DFT results

Task: estimate the HSE06 result for Mg4IrPtAl2 in P-6m2.
Answer: computed band gap 0.0 eV

Task: estimate the PBEsol result for ordered In0.5Ga0.5P0.5As0.5 in Pmm2 (+1.6% biaxial strain in the (001) plane).
Answer: computed band gap 0.2 eV

Q: What does HSE06 give for BeP2 in P21/c?
A: The computed band gap is 1.8 eV.

Task: estimate the HSE06 result for ErOs2 in Fd-3m.
Answer: computed band gap 0.0 eV

Task: estimate the HSE06 result for Ti7FeN2 in Fm-3m (remark: not the ground state).
Answer: computed band gap 0.0 eV

Task: estimate the r2SCAN result for Bi2CN2O2 in P-3m1 (-1.2% biaxial strain in the (10-10) plane).
Answer: computed band gap 2.2 eV

Q: What does revTPSS give for Ru5Au in P4/mmm?
A: The computed band gap is 0.0 eV.

Q: What does HSE06+D3(BJ) give for PdO2F2 in P-1 (+2.4% biaxial strain in the (100) plane)?
A: The computed band gap is 2.1 eV.

Task: estimate the PBEsol result for Ba2OsBiO6 in R-3.
Answer: computed band gap 0.2 eV

Q: What does r2SCAN give for In3Ga5P5As3 in Pmm2?
A: The computed band gap is 1.0 eV.

Q: What does HSE06 give for ordered Pb3Zn2SeTe0.5S3.5 in Pm?
A: The computed band gap is 1.4 eV.

Task: estimate the PBEsol0 result for ordered AlTe0.25Se0.25S0.5 in P1.
Answer: computed band gap 2.7 eV

Task: estimate the GW (G₀W₀@r2SCAN) result for HgGaCl4 in P-1 (at 1 GPa).
Answer: computed band gap 5.0 eV

Q: What does rMS-RPBEl give for MnFe2Pd2Ni7 in Pmm2?
A: The computed band gap is 0.0 eV.

Q: What does MVS give for Cr8Ir in I4/mmm (-3% uniaxial strain along [001])?
A: The computed band gap is 0.0 eV.

Q: What does HSE06@PBE give for ordered GeS0.5Se0.5 in Pmn21 (+1.6% biaxial strain in the (010) plane)?
A: The computed band gap is 1.7 eV.
In the lab, unstrained GeS0.5Se0.5 (alloy, Pnma) shows a band gap of 1.28 eV (optical absorption).